Calculated properties

lithium silver vanadium oxide LiAgVO4 (Imma, #74) by r2SCAN -> largest atomic magnetic moment 0.46 μB, magnetization 0.00 T, energy of the lowest non-ferromagnetic order relative to the ferromagnetic state -9.2 meV per magnetic atom
Gd4Ni3Ru3Ga2 intermetallic (R-3m, #166) by r2SCAN (remark: the magnetic order is undecided) -> largest atomic magnetic moment 7.20 μB, magnetization 1.52 T, Fermi-level spin polarization magnitude 2 %
manganese vanadium oxide Mn3VO6 (P1, #1) by r2SCAN+U -> largest atomic magnetic moment 4.08 μB, magnetization 0.44 T, energy of the lowest non-ferromagnetic order relative to the ferromagnetic state -10 meV per magnetic atom
high-temperature clinopyroxene LiCrSi2O6 by r2SCAN+rVV10 -> largest atomic magnetic moment 2.37 μB, magnetization 0.00 T, energy of the lowest non-ferromagnetic order relative to the ferromagnetic state -4 meV per magnetic atom; vs measured: LiCrSi2O6 (P21/c): ordered moment 2.06 μB (for Cr, by neutron diffraction)
cesium cobalt molybdenum chloride CsCoMoCl6 (F-43m, #216) by r2SCAN+U -> largest atomic magnetic moment 2.70 μB, magnetization 0.28 T, energy of the lowest non-ferromagnetic order relative to the ferromagnetic state 3 meV per magnetic atom
magnesium manganese chromium oxide Mg2Mn2CrO8 (C2/m, #12) by r2SCAN+U (remark: the magnetic order is undecided) -> largest atomic magnetic moment 2.62 μB, magnetization 0.67 T, energy of the lowest non-ferromagnetic order relative to the ferromagnetic state 1 meV per magnetic atom
CeFe2B2C (I4/mmm) by r2SCAN -> largest atomic magnetic moment 2.27 μB, magnetization 0.00 T, Fermi-level spin polarization magnitude 0.0 %
aluminum vanadium oxide Al3VO6 (P-1, #2) by r2SCAN+U -> largest atomic magnetic moment 1.51 μB, magnetization 0.00 T, energy of the lowest non-ferromagnetic order relative to the ferromagnetic state -1.7 meV per magnetic atom
WCl3 (tungsten(III) chloride) (Immm, #71) by r2SCAN+U+rVV10 -> largest atomic magnetic moment 1.87 μB, magnetization 0.00 T, energy of the lowest non-ferromagnetic order relative to the ferromagnetic state -87.8 meV per magnetic atom
MnGaAl intermetallic (I4mm, #107) by r2SCAN -> largest atomic magnetic moment 3.13 μB, magnetization 0.81 T, Fermi-level spin polarization magnitude 0.0 %, energy of the lowest non-ferromagnetic order relative to the ferromagnetic state 73 meV per magnetic atom
KO2 (Immm) by r2SCAN+rVV10 (remark: the magnetic order is undecided) -> largest atomic magnetic moment 0.32 μB, magnetization 0.24 T, energy of the lowest non-ferromagnetic order relative to the ferromagnetic state 3 meV per magnetic atom
sodium chromium titanium oxide Na2CrTiO4 (C2/m, #12) by r2SCAN+U (remark: the magnetic order is undecided) -> largest atomic magnetic moment 2.44 μB, magnetization 0.28 T, energy of the lowest non-ferromagnetic order relative to the ferromagnetic state -26 meV per magnetic atom
CrSeCl (P213, #198) by PBE -> largest atomic magnetic moment 2.97 μB, magnetization 0.60 T, Fermi-level spin polarization magnitude 100 %, energy of the lowest non-ferromagnetic order relative to the ferromagnetic state 9 meV per magnetic atom
sodium copper zinc fluoride NaCuZnF6 (R-3, #148) by r2SCAN -> largest atomic magnetic moment 1.19 μB, magnetization 0.00 T, energy of the lowest non-ferromagnetic order relative to the ferromagnetic state -21 meV per magnetic atom
Pr2NiO3F2 (Cccm) by r2SCAN+U (remark: 4f moments left out) -> largest atomic magnetic moment 1.67 μB, magnetization 0.00 T, energy of the lowest non-ferromagnetic order relative to the ferromagnetic state -86 meV per magnetic atom
VFe2Al5 (I4/mmm) by r2SCAN (remark: the magnetic order is undecided) -> largest atomic magnetic moment 2.39 μB, magnetization 0.00 T, Fermi-level spin polarization magnitude 0.0 %, energy of the lowest non-ferromagnetic order relative to the ferromagnetic state -2 meV per magnetic atom
sodium manganese tin sulfide Na2MnSnS4 (I-4, #82) by r2SCAN -> largest atomic magnetic moment 4.19 μB, magnetization 0.00 T, energy of the lowest non-ferromagnetic order relative to the ferromagnetic state -7 meV per magnetic atom
magnesium iron titanium oxide Mg4Fe2TiO8 (I4/mmm, #139) by HSE06 -> largest atomic magnetic moment 3.45 μB, magnetization 0.00 T, energy of the lowest non-ferromagnetic order relative to the ferromagnetic state -55 meV per magnetic atom
KMnCl3 (potassium manganese chloride) (Pnma, #62) by r2SCAN+U+rVV10 -> largest atomic magnetic moment 4.47 μB, magnetization 0.00 T, energy of the lowest non-ferromagnetic order relative to the ferromagnetic state -34 meV per magnetic atom; vs measured: ordered moment 3.78 μB (orthorhombic, for Mn, 1.4 K)
barium manganese niobium oxide Ba3MnNbO7 (I4mm, #107) by r2SCAN+U (remark: the magnetic order is undecided) -> largest atomic magnetic moment 3.54 μB, magnetization 0.26 T, Fermi-level spin polarization magnitude 89 %, energy of the lowest non-ferromagnetic order relative to the ferromagnetic state 0.0 meV per magnetic atom
VF2 (P-31m) by r2SCAN+U (remark: the magnetic order is undecided) -> largest atomic magnetic moment 2.31 μB, magnetization 0.32 T, energy of the lowest non-ferromagnetic order relative to the ferromagnetic state -42 meV per magnetic atom
SrFeO3 (R-3m) by r2SCAN -> largest atomic magnetic moment 3.51 μB, magnetization 0.61 T, Fermi-level spin polarization magnitude 100 %, energy of the lowest non-ferromagnetic order relative to the ferromagnetic state 16 meV per magnetic atom; vs measured: SrFeO3 (Pm-3m): saturation moment per atom 0.7 μB (in a saturating field, 4 K, pulsed-field magnetization along [111]); SrFeO3 (perovskite, Pm-3m): ordered moment 2.7 μB (for Fe, 77 K, helical spin structure)
VO(OH) (vanadium(III) oxyhydroxide) (P213, #198) by r2SCAN+rVV10 -> largest atomic magnetic moment 1.60 μB, magnetization 0.76 T, Fermi-level spin polarization magnitude 100 %, energy of the lowest non-ferromagnetic order relative to the ferromagnetic state 59 meV per magnetic atom
sodium copper oxide NaCu2O2 (Pnma, #62) by r2SCAN -> largest atomic magnetic moment 0.60 μB, magnetization 0.00 T; vs measured: ordered moment 0.64 μB (isostructural to LiCu2O2, for Cu, quoted from earlier work)